Computed values

Formula	Symmetry	Case	Method	Remark	Result	expt.
Y10Ga3Sb3	P-62m	neutral H interstitial, 32-atom cell	mBEEF	-	density of states within about 0.4 eV of the Fermi level 0.606 states/eV per atom	-
Lu4Se3S	Pm-3m	neutral Lu vacancy (next to 6 Se), 32-atom cell, from the pure elements	DFT (r2SCAN)	-	formation energy -0.73 eV	-
(110)-oriented MgLa2Y surface	P4mm, No. 99	7.8 Å thick film	hybrid DFT (HSE06)	doubtful: it includes the strain energy of another functional's geometry	surface energy 0.81 J/m²	-
ordered Hg0.25Zn0.75Te	Pmn21, No. 31	Bi_Te (site 1 of 3), 1-in-16 replacement	hybrid DFT (HSE06)	-	computed widest gap near the Fermi level 1.304 eV; computed gap between filled and empty levels 0.000 eV	-
Ti2InN	R3m	(11-20) surface, 9.1 Å film	r2SCAN+SOC	-	work function 3.49 eV	-
CaAgF3	R3c, No. 161	-	DFT (r2SCAN)	doubtful	hole mass (harmonic mean over directions) 7.191 m_e	-
Pd2In3	P4/mbm, No. 127	-	DFT (r2SCAN)	-	lattice constant a 7.314 Å; lattice constant c 3.617 Å; density 9.565 g/cm³; mean distance to the nearest neighbour 2.764 Å; shortest distance between two atoms 2.754 Å	-
Mn2FeNi	I-4m2, No. 119	-	SevenNet-l3i5 (machine-learned potential)	doubtful: it relaxed to a cell whose proportions differ from the given one's by over 8%	lowest optical phonon at the zone centre (negative if imaginary) 143.9 cm⁻¹	-
Cu4SiGeTe6	Cm, No. 8	-	PBEsol+D3(BJ)	-	density of states within about 0.4 eV of the Fermi level 0.229 states/eV per atom	-
(11-20)-oriented SrZnO2 surface	R-3m, No. 166	3.8 Å thick film	DFT-LDA	-	computed smallest direct gap 2.972 eV	SrZnO2 (Pnma): band gap 3.95 eV (nanostructure, optical absorption edge)
LaSO	Cmce	(110) surface, 8.0 Å film	DFT (r2SCAN)	-	mean distance to the nearest neighbour 2.196 Å; distance between the film's outermost nuclei 7.224 Å; shortest distance between two atoms 2.087 Å	-
HfCrP	-	film with its surfaces parallel to the (001) planes, ~8 Å thick, outermost Hf replaced by Zr	HISS	-	computed band gap 0.00 eV	-
Nb3MoN4	P-6m2, No. 187	-	MS1	-	density of states within about 0.4 eV of the Fermi level 0.323 states/eV per atom	-
Ni2Ag2In5Bi	P3m1, No. 156	Ga_In (6-fold site), 1-in-15 replacement	DFT (r2SCAN)	-	substitution energy -0.10 eV	-
(110)-oriented YHf2Rh3 surface	P4/mmm, No. 123	9.1 Å thick film	PET-OMat-S (machine-learned potential)	-	surface energy 1.28 J/m²	-
MoTe2	P-6m2, No. 187	2D sheet, 2L	r2SCAN+rVV10	-	hole mass (harmonic mean over directions) 0.628 m_e	-
(010)-oriented ZrTiPt2Si2 surface	Pmc21, No. 26	22.3 Å thick film	LDA (VWN)	-	density of states within about 0.2 eV of the Fermi level 0.481 states/eV per atom	-
Sc3BiTe2	I4/mmm	-	PET-OMAD-S (machine-learned potential)	without LO-TO splitting	highest zone-center phonon 223 cm⁻¹	-
SrBiAs	Cmcm	neutral As-on-Bi antisite, 30-atom cell	DFT (r2SCAN)	-	mean outward shift of the defect site's first shell of neighbours -0.109 Å	-
Nb2RhAl3	P63/mmc, No. 194	-	MS0	-	density of states within about 0.4 eV of the Fermi level 0.552 states/eV per atom	-
Nb3Te5Se	Cm, No. 8	-	r2SCAN+D3(BJ)	-	mean distance from Se to its 3 nearest neighbours 2.600 Å; mean distance from Te to its 3 nearest neighbours 2.797 Å	-
BaSb2O6	P-31m	-	hybrid DFT (HSE06)	-	formation energy -1.98 eV per atom	-
LaPd2Ga	P63/mmc	(10-10) surface, 11.4 Å film	vdW-DF3-opt1	-	density of states within about 0.2 eV of the Fermi level 0.588 states/eV per atom	-
rock-salt ZnO	Fm-3m, No. 225	Zr_Zn, 1-in-27 replacement	DFT (PBEsol)	-	substitution energy -2.24 eV	-